vdW-DF-cx run on Na2SiO3 (Cmc21) finished: volume per atom = 13.1 Å³/atom [experiment: volume = 12.58 Å³/atom (diffraction)]